1. LuSmTe<sub>2</sub> (lutetium samarium telluride) [R-3m, rhombohedral]: PET-OMat-S (machine-learned potential) lowest ω<sub>opt</sub>(Γ) (< 0 if imaginary) 54.01 1/cm
2. IrCo<sub>2</sub>NiAl<sub>4</sub> intermetallic [Pmm2, orthorhombic]: DFT-PBEsol DOS near E<sub>F</sub> (about ±0.2 eV) 0.516 states/eV per atom, electron spin polarization in an energy window around E<sub>F</sub> 7.57 %, highest spin magnetic moment among all atomic sites 0.372 μ_B
3. Cs2Ge2Cl3Br3 [P4mm]: DFT-PBEsol mean atomic volume 31 Å3/atom
4. Hf<sub>2</sub>Au<sub>3</sub>In<sub>3</sub> intermetallic [Amm2, orthorhombic]: DFT-PBE mean atomic volume 20 Å3/atom
5. Y<sub>2</sub>ScGaN<sub>4</sub> (yttrium scandium gallium nitride) [P4mm, tetragonal]: DFT-PBEsol (remark: doubtful: the gap is so narrow that the bands may be inverted) effective mass of electrons 0.19 m0
6. HfZrN2 [P-6m2], -3% biaxial strain in the (0001) plane, other dimensions held: rSCAN DOS near E<sub>F</sub> (about ±0.2 eV) 0.259 states/eV per atom
7. L10 PtCo [P4/mmm, tetragonal]: SevenNet-0 (machine-learned potential) B<sub>0</sub> 213 GPa
8. rutile TiO2 [P42/mnm]: LDA+U calculated energy band gap 2.1 eV; vs expt.: band gap 3.0 eV (rutile, bulk)
9. CSiO4 [F-43m]: MACE-MPA-0+D3(BJ) (machine-learned potential) longitudinal sound velocity v<sub>l</sub> (polycrystalline) 11.40 km/s, speed of sound (shear waves, polycrystal) 5.722 km/s, elastic Debye temperature θ<sub>D</sub> 804.7 K
10. wurtzite aluminum arsenide, at the lattice parameters of GaAs: DFT-PBEsol G<sub>Hill</sub> 38.02 GPa, E<sub>Hill</sub> 97.74 GPa, second-order elastic constant C<sub>11</sub> 132.3 GPa, second-order elastic constant C<sub>12</sub> 54.34 GPa, second-order elastic constant C<sub>13</sub> 39.55 GPa; vs expt.: unstrained AlAs (F-43m): shear modulus 44 GPa, Young's modulus 116 GPa
11. Nb<sub>4</sub>Ag intermetallic [I4/mmm, tetragonal]: DFT-PBEsol DOS near E<sub>F</sub> (about ±0.2 eV) 1.097 states/eV per atom
12. titanium disulfide [P-3m1, trigonal], +3% biaxial strain in (0001), no Poisson relaxation: r²SCAN+rVV10 (remark: doubtful) DOS near E<sub>F</sub> (about ±0.2 eV) 0.068 states/eV per atom
13. Ta2Nb3TiC6 [Pm]: DFT-r2SCAN mean atomic volume 11 Å3/atom
14. La2SSe2 [P-6m2], -1% biaxial strain in the (10-10) plane: DFT-PBE strain energy 1.489 meV per atom, mean biaxial stress (tension positive) -0.669 GPa
15. strontium titanate [Imma, orthorhombic], -2.4% biaxial strain in (001), no Poisson relaxation: PW91 calculated minimum direct band gap 2.037 eV; vs expt.: unstrained SrTiO3 (cubic perovskite): smallest direct gap 3.75 eV (298 K, Gamma-Gamma)
16. PtCo<sub>2</sub>NiSi<sub>8</sub> (platinum cobalt nickel silicide) [C2/m, monoclinic]: MACE-MPA-0 (machine-learned potential) G<sub>Hill</sub> 47.28 GPa, E<sub>Hill</sub> 129.4 GPa, VRH Poisson's ratio 0.368, longitudinal sound velocity v<sub>l</sub> (polycrystalline) 6.175 km/s, speed of sound (shear waves, polycrystal) 2.818 km/s, elastic Debye temperature θ<sub>D</sub> 393.7 K
17. MgZn<sub>2</sub>O<sub>3</sub> (magnesium zinc oxide) [C2/m, monoclinic]: DFT-PBEsol mean atomic volume 10 Å3/atom
18. bcc niobium: DFT-PBEsol mean atomic volume 17 Å3/atom; vs expt.: volume 18.07 Å³/atom (diffraction)
19. K<sub>2</sub>ZrWO<sub>6</sub> (potassium zirconium tungsten oxide) [P4/mmm, tetragonal], (100) in-plane biaxial strain of -1.6%: DFT-PBE DOS near E<sub>F</sub> (about ±0.2 eV) 0.104 states/eV per atom, strain energy 8.148 meV per atom, mean biaxial stress (tension positive) -6.335 GPa
20. GaAlP<sub>2</sub> (gallium aluminum phosphide) [Cm, monoclinic], ordered, space group Cm, 56% unlike pairs: MACE-MPA-0+D3(BJ) (machine-learned potential) mean atomic volume 20 Å3/atom
21. HfZr<sub>4</sub>S<sub>10</sub> (hafnium zirconium sulfide) [R-3m, rhombohedral]: DFT-PBE mean atomic volume 20 Å3/atom
22. Ba<sub>2</sub>SnTiO<sub>6</sub> (barium tin titanium oxide) [P4/mmm, tetragonal], (001) in-plane biaxial strain of +1.5%: PET-OMat-S (machine-learned potential) strain energy 5.301 meV per atom, mean biaxial stress (tension positive) 3.984 GPa
23. WMn intermetallic [Cmmm, orthorhombic], [100], [001] shear strain component = +1.12%: DFT-PBE nearest-neighbor distance averaged over all atoms 2.569 angstrom, distance from manganese to the closest atom in its first coordination shell 2.569 angstrom, longest Mn bond length in the first coordination shell 3.137 angstrom
24. Ta4Si3Ge [Pmmm]: rev-vdW-DF2 mean atomic volume 16 Å3/atom
25. rock-salt barium selenide [Fm-3m, cubic], at 0.5 gigapascals: DFT-PBEsol mean atomic volume 35 Å3/atom; vs expt.: BaSe (Fm-3m) at ambient pressure: volume 35.94 Å³/atom (diffraction)
26. wurtzite gallium antimonide, (10-10) in-plane biaxial strain of +1%: DFT-PBEsol mean atomic volume 29 Å3/atom
27. Ga<sub>3</sub>CaSr<sub>2</sub>Si<sub>3</sub>H<sub>3</sub> [R3, rhombohedral]: DFT-PBE E<sub>form</sub> -0.4 eV/atom
28. 4H-Ge [P63/mmc], started as P63/mmc: DFT-PBEsol unit cell dimension a 4.017 angstrom, unit cell dimension c 13.16 angstrom, volumetric mass density 5.248 g cm⁻³, nearest-neighbor distance averaged over all atoms 2.458 angstrom, minimum pair distance r<sub>min</sub> around Ge sites 2.455 angstrom; vs expt.: a = 3.99, c = 13.107 Å (4-layer polytype, powder X-ray diffraction refinement); Ge (phase not stated): density 5.33 g/cm³ (77 K)
29. Hg<sub>2</sub>MgZn<sub>3</sub>Se<sub>6</sub> (mercury magnesium zinc selenide) [Cc, monoclinic]: PET-MAD-S 1.6 (machine-learned potential) E<sub>form</sub> -0.8 eV/atom
30. ZrTaSi<sub>4</sub> (zirconium tantalum silicide) [Amm2, orthorhombic]: SevenNet-0 (machine-learned potential) (remark: without LO-TO splitting) highest phonon wavenumber at q = 0 (without LO–TO splitting) 363 1/cm
31. calcium zirconate [P4mm, tetragonal]: DFT-PBE E<sub>form</sub> -3.4 eV/atom; vs expt.: CaZrO3 (Pnma): formation enthalpy -1767 kJ/mol (298 K, Kubaschewski's thermochemical tables)
32. InSn intermetallic [P6<sub>3</sub>/mmc, hexagonal], (11-20) in-plane biaxial strain of -1%: DFT-PBEsol lowest ω<sub>opt</sub>(Γ) (< 0 if imaginary) 77.33 1/cm